r²SCAN run on millerite (nickel sulphide) finished: Ni spin magnetic moment ms = 0.64 Bohr magnetons [measured: NiS (P63/mmc): ordered moment = 1.5 μB (for Ni, just below the first-order magnetic transition)]
r2SCAN0 run on monoclinic Pb₂Nb₂O₁₅Se₄ [C2/c] finished: lattice parameter a = 26.506 Å, unit-cell parameter b = 7.039 Å, lattice parameter c = 7.665 Å, β angle = 94.53 degrees
revPBE+D3 run on orthorhombic cobalt monophosphide [Pnma] finished: bulk modulus K = 228 GPa
revTPSS run on rock-salt silver monobromide finished: P-wave velocity = 2.93 km s⁻¹, transverse sound velocity = 1.11 km s⁻¹, Debye temp. = 125 K [measured: longitudinal speed of sound = 2.9 km/s, Debye temperature = 140 K (calorimetric)]
vdW-DF2 run on B2 zirconium cobalt [Pm3̄m] finished: Zr spin magnetic moment ms = 0.08 Bohr magnetons, Co spin magnetic moment ms = 1.07 Bohr magnetons
PBE+D3 run on beta-K2SO4-type dibarium silicate finished: E_f = -3.09 eV/atom [measured: formation enthalpy = -2284.9 kJ/mol (298 K)]
vdW-DF3-opt2 run on OsTe2 [Pa-3] finished: E_f = -0.06 eV/atom
PBE+U run on kosmochlor (CrNaSi₂O₆) finished: Cr spin magnetic moment ms = 2.44 Bohr magnetons [measured: ordered moment = 2.3 μB (for Cr)]
B3LYP run on orthorhombic magnesium thioindate [Imma], at the r2SCAN geometry finished: computed minimum direct band gap = 2.24 eV
LDA run on rhombohedral Co₃Lu [R3̄m] finished: atomic volume = 12.6 Å3/atom
PBEsol run on monoclinic SnGa₄Se₇ [Pc] finished: lattice parameter a = 7.572 Å, unit-cell parameter b = 6.669 Å, lattice parameter c = 13.039 Å, β angle = 107.02 degrees [measured: a = 7.577, b = 6.666, c = 13.023 Å (293 K, X-ray diffraction, on the paper's own axes)]
HSE06 with spin-orbit coupling run on orthorhombic Sr₂Si₅N₈ [Pmn2₁], at the r2SCAN geometry finished: computed minimum direct band gap = 4.50 eV [measured: optical gap = 4.68 eV (at an unstated temperature, by diffuse reflection, on a powder)]
SCAN run on tetragonal Cr₅B₃ [I4/mcm] finished: lattice parameter a = 5.396 Å, lattice parameter c = 9.855 Å [measured: a = 5.473 Å (tetragonal)]
AM05 run on GdPd [Cmcm] (remark: in its own antiferromagnetic order) finished: net magnetization = 0.00 μB per atom
HSE06+D3 run on spinel trisilicon tetranitride finished: computed minimum direct band gap = 4.91 eV [measured: band gap = 4.8 eV (cubic spinel, powder, soft X-ray absorption and emission spectroscopy)]
PBE0 run on wurtzite CdSe [P63mc], on the r2SCAN+rVV10 structure finished: computed energy band gap = 2.18 eV [measured: band gap = 1.7 eV (bulk)]
DD-r2SCANH with spin-orbit coupling run on orthorhombic ZrCuRbS₃ [Cmcm], at the r2SCAN geometry finished: computed minimum direct band gap = 1.71 eV [measured: band gap = 1.44 eV (diffuse reflectance)]
HSE06 run on Be [P63/mmc] (remark: without LO-TO splitting) finished: ω_max(Γ) = 710 1/cm
revPBE+D3 run on cubic In₃La [Pm3̄m] finished: atomic volume = 26.1 Å3/atom
optB86b-vdW run on L12 scandium trialuminide finished: elastic stiffness c33 = 184 GPa, elastic stiffness c44 = 70.9 GPa, elastic stiffness c66 = 70.9 GPa
LAK run on hexagonal Mo₅Ge₃ [P6₃/mcm] finished: E_f = 0.02 eV/atom
MS2 run on Cu₁₂Sb₄S₁₃ tetrahedrite finished: atomic volume = 18.7 Å3/atom [measured: volume = 19.00 Å³/atom (295 K, diffraction)]
optB88-vdW run on trigonal caesium antimony bromide [P3̄m1] finished: atomic volume = 37.2 Å3/atom [measured: volume = 37.80 Å³/atom (diffraction)]
PBEsol run on monoclinic GaBa₂Se₄ [P2₁/c] finished: lattice parameter a = 13.124 Å, unit-cell parameter b = 6.398 Å, lattice parameter c = 20.398 Å, β angle = 104.26 degrees [measured: a = 13.239, b = 6.431, c = 20.643 Å (single crystal, single-crystal X-ray diffraction, on the paper's own axes)]
r2SCAN0 run on rock-salt scandium(III) nitride [Fm3̄m] finished: lattice parameter a = 4.485 Å [measured: a = 4.505 Å (NaCl type)]
B3LYP run on 211 MAX phase AlTa₂C finished: elastic stiffness c33 = 335 GPa, elastic stiffness c44 = 148 GPa, elastic stiffness c66 = 79.5 GPa
PBE0 run on gadolinium orthoaluminate perovskite [Pnma] finished: lattice parameter a = 5.313 Å, unit-cell parameter b = 7.437 Å, lattice parameter c = 5.238 Å [measured: a = 5.305, b = 7.449, c = 5.254 Å (295 K, diffraction, on the paper's own axes)]
PET-OMat (a learned potential that was trained on PBE), at its own relaxed structure and not DFT's run on rock-salt rubidium bromide [Fm3̄m] finished: E_f = -1.77 eV/atom [measured: formation enthalpy = -389.2 kJ/mol (298 K)]
optB86b-vdW run on greenockite (cadmium monosulfide) finished: atomic volume = 25.3 Å3/atom [measured: volume = 25.12 Å³/atom (diffraction)]
PBEsol run on orthorhombic In₂La₂BaSe₇ [Pbam] finished: E_f = -1.45 eV/atom
AM05 run on cubic mercury difluoride finished: lattice parameter a = 5.564 Å [measured: a = 5.537 Å]
BEEF-vdW run on tetragonal terbium(III) phosphate [I4₁/amd] finished: E_f = -3.04 eV/atom [measured: formation enthalpy = -1969 kJ/mol (powder, 298.15 K, oxide-melt solution calorimetry)]